Simulation summary

According to DFT-PBEsol, ZnCd2Te3 [No. 9] has a V/N of 31.9 A^3/atom.
At the PET-OMAD-S+D3(BJ) (machine-learned potential) level, BiSbSe2I2 [No. 26] shows a V/N of 28.6 A^3/atom.
At the DFT (LDA) level, MgSiO3 [C2/m] shows a V/N of 9.0 A^3/atom. Experiment gives MgSiO3 (Pbca) a volume of 10.41 Å³/atom (diffraction).
According to PET-OMAD-S (machine-learned potential), BiNaTe2 [No. 160] has a V/N of 39.3 A^3/atom.
At the DFT-PBEsol level, Cd4S2TeSe [No. 121] shows a V/N of 27.8 A^3/atom.
According to MACE-MPA-0 (machine-learned potential), KH2OBrCl2 [No. 7] (remark: doubtful) has a V/N of 27.3 A^3/atom.
At the DFT-PBE level, PbSnZr2Ba4O12 [No. 139] shows a V/N of 15.3 A^3/atom.
At the SevenNet-l3i5 (machine-learned potential) level, Ti2Ni2GePt [No. 31] (remark: doubtful: it relaxed to a cell whose proportions differ from the given one's by over 8%) shows a V/N of 14.3 A^3/atom.
According to r2SCAN+D3(BJ), MoWSe4 [No. 51] has a V/N of 20.5 A^3/atom.
According to DFT-PBE, NaI (sodium iodide) [No. 225] has a V/N of 34.8 A^3/atom. In experiments on it, the volume is 33.90 Å³/atom (diffraction).
At the MACE-MPA-0 (machine-learned potential) level, TiGe3As4O2 [No. 1] shows a V/N of 23.5 A^3/atom.
According to DFT-PBE, W2VTiN2 [No. 44] has a V/N of 11.7 A^3/atom.